DFT results

Calculations on InSc2 in P6_3/mmc (-0.5% biaxial strain in the (11-20) plane) with PBE yield a cell volume per atom of 23.1 Å³ per atom.
Calculations on AlTlPAs in P3m1 (on the lattice of InAlPAs) with HSE06 yield a calculated Eg^dir of 0.466 eV.
Calculations on CaTiO3 in P4mm with PBEsol yield a cell volume per atom of 11.6 Å³ per atom. As measured, CaTiO3 (Pnma) has a volume of 11.18 Å³/atom (diffraction).
Calculations on Ta4Ag in I4/mmm with PBE (remark: doubtful: it includes the strain energy of another functional's geometry) yield an E_form of 0.21 eV per atom.
With WC, we obtain for indium suboxide in Pn-3m an electronic DOS in a window of about ±0.2 eV centered on the Fermi energy of 0.509 states/eV per atom.
Calculations on Mg2CdZnS4 in Pm (+2.25% biaxial strain in the (010) plane, other dimensions held) with PBEsol yield an average electron effective mass of 0.18 m0.
Calculations on Mo5Nb3N8 in Cm (-0.8% uniaxial strain along [100]) with PBE yield a cell volume per atom of 10.3 Å³ per atom.
With rev-vdW-DF2, we obtain for Ge4SSe3 in Pm (at 8 GPa) a distance from germanium to the furthest atom in its first coordination sphere of 2.568 Å and a volume change of -15.15 %.